According to r2SCAN meta-GGA, Sc$_4$N (R$\bar{3}$m) (remark: the magnetic order is undecided) has a magnetic moment per atom of 0.38 Bohr magnetons per atom. According to r2SCAN meta-GGA, Mn$_2$Si$_3$O$_8$ (P$\bar{4}$) has a ρ$_{calc}$ of 3.02 g cm⁻³, an energy above the convex hull of competing phases of 40 meV/atom and an energy of cohesion of 5.98 eV per atom. According to r2SCAN meta-GGA, SrMg$_2$O$_3$ (Cmcm) has an atomic volume of 12.6 Å³/atom. At the r²SCAN+rVV10 level, bismuth (Bi) (I4$_1$/amd) (no spin) shows an atomic volume of 33.0 Å³/atom. In the lab, Bi (R-3m) shows a volume of 35.38 Å³/atom (diffraction). At the HSE06 hybrid DFT level, Ra$_2$ThMoO$_6$ (Fm$\bar{3}$m) shows a magnetic moment per atom of 0.00 Bohr magnetons per atom. According to r²SCAN+U, MnReF6 (P2/c) has a theoretical smallest direct band-gap energy E$_g$,dir of 2.49 eV. According to r2SCAN meta-GGA, Nd$_6$TcO$_{12}$ (R$\bar{3}$) has an enthalpy of formation of -3.24 eV per atom. According to HSE06 without dispersion (on r²SCAN+rVV10's structures), ZrSn2O4 (I4/mmm) (scheme: MBD-FI, parts: layers) has a HSE06 exfoliation energy without dispersion correction of 8.8 meV Å⁻². According to r2SCAN meta-GGA, HfCrAs (P$\bar{6}$2m) has an incompressibility of 126 GPa. At the r2SCAN meta-GGA level, TaBeB (P$\bar{6}$m2) (plane: (0 0 1), along: 1 0 0) shows an ideal strength τ$_{max}$ for (001)[100] shear of 51.2 GPa and a critical shear strain γ$_c$ at peak stress of 30 %. At the r²SCAN+rVV10 level, MgAu$_2$S$_2$ (I4$_1$/amd) shows an enthalpy of formation of -0.45 eV per atom. At the r²SCAN+rVV10 level, LuAl$_3$O$_6$ (P2$_1$/c) shows an atomic volume of 9.4 Å³/atom. According to r²SCAN+rVV10, In$_7$GaP$_8$ (F$\bar{4}$3m) has an enthalpy of formation of -0.36 eV per atom. According to r2SCAN meta-GGA, Sr7Al6ZrO18 (R-3) has a ρ$_{calc}$ of 4.86 g cm⁻³, an energy above the convex hull of competing phases of 45 meV/atom and an energy of cohesion of 6.11 eV per atom. According to r²SCAN+rVV10, FeCrTe$_5$ (Pmm2) has an enthalpy of formation of -0.14 eV per atom. According to r²SCAN+rVV10, Mg$_2$FeO$_3$(OH)$_2$ (P6$_3$/mmc) has a maximum local magnetic moment of 2.85 Bohr magnetons, a spontaneous magnetization of 0.00 T and an energy gain of the FM state over the most stable alternative spin configuration of -186 meV per magnetic atom. At the r2SCAN meta-GGA level, Cu$_2$MoO$_5$ (C2/m) shows a modulus of elasticity in shear of 21 GPa and a tensile modulus of 57 GPa. According to r2SCAN meta-GGA, Fe$_3$Ru$_3$Ag (Pmm2) has a ρ$_{calc}$ of 10.26 g cm⁻³, an energy above the convex hull of competing phases of 48 meV/atom, an energy of cohesion of 5.06 eV per atom and a density of states at the Fermi energy of 0.69 per eV per atom. At the GGA-PBEsol level, the (110) face of Ni$_2$Pd$_4$In (Cmmm) shows an E$_{vac}$ − E$_F$ of 4.81 eV. According to HSE06 hybrid DFT, MgVSe$_2$ (Pmma) has a theoretical smallest direct band-gap energy E$_g$,dir of 3.09 eV. At the r2SCAN meta-GGA level, Y$_2$MoN$_3$ (Pmc2$_1$) shows a ρ$_{calc}$ of 6.82 g cm⁻³, an energy above the convex hull of competing phases of 71 meV/atom, an energy of cohesion of 6.16 eV per atom and a density of states at the Fermi energy of 0.16 per eV per atom. According to r²SCAN+rVV10, CuCdSi$_3$As$_5$ (P1) (no spin) has an enthalpy of formation of -0.12 eV per atom. According to r2SCAN meta-GGA, MnFeGe$_2$ (C2/m) has a maximum local magnetic moment of 3.11 Bohr magnetons, a spontaneous magnetization of 0.00 T, a modulus of the electron spin polarization P(E$_F$) of 0.00 % and an energy gain of the FM state over the most stable alternative spin configuration of -19 meV per magnetic atom. At the r2SCAN meta-GGA level, Fe$_3$Co$_2$Si$_2$ (P$\bar{4}$m2) shows a modulus of elasticity in shear of 98 GPa and a tensile modulus of 252 GPa.